compound	space group	system	theory	remark	result	expt.
C3NbTa2	#164	-	DFT (LDA)	-	density of states within about 0.4 eV of the Fermi level 0.328 states/eV per atom	-
Al3As2P(11-20) surface	#156	10.0 Å thick layer	HSEsol	-	calculated smallest direct gap 1.685 eV	-
Ge4Ir2NiPd	#6	-	MACE-MPA-0 (machine-learned potential)	-	bulk modulus 147 GPa	-
1T-PtSSe	-	two-dimensional crystal, 2L	DFT (LDA)	-	calculated band gap 0.3 eV	-
HfZrSe2Te2	C2/m	sheet, 2 layers	DFT-PBE	-	work function 4.9 eV	-
ordered In0.5Ga0.5N	#8	-	HSE06@PBE	-	calculated band gap 1.7 eV	In0.5Ga0.5N (alloy, wurtzite, P63mc): band gap = 1.75 eV (film, 295 K, optical absorption)
ordered NiGe0.25Si0.75	#38	-	PET-OMat-S (machine-learned potential)	-	shear modulus (Hill average) 51.79 GPa; Young's modulus (Hill average) 140.3 GPa; Poisson's ratio (Hill average) 0.354	-
omega-titanium(0001) surface	-	15.8 Å thick layer	DFT-PBE	doubtful: it includes the strain energy of another functional's geometry	surface energy 2.5 J/m²	Ti (phase not stated): mean surface energy = 1.69 J/m² (solid-vapor, at the melting point)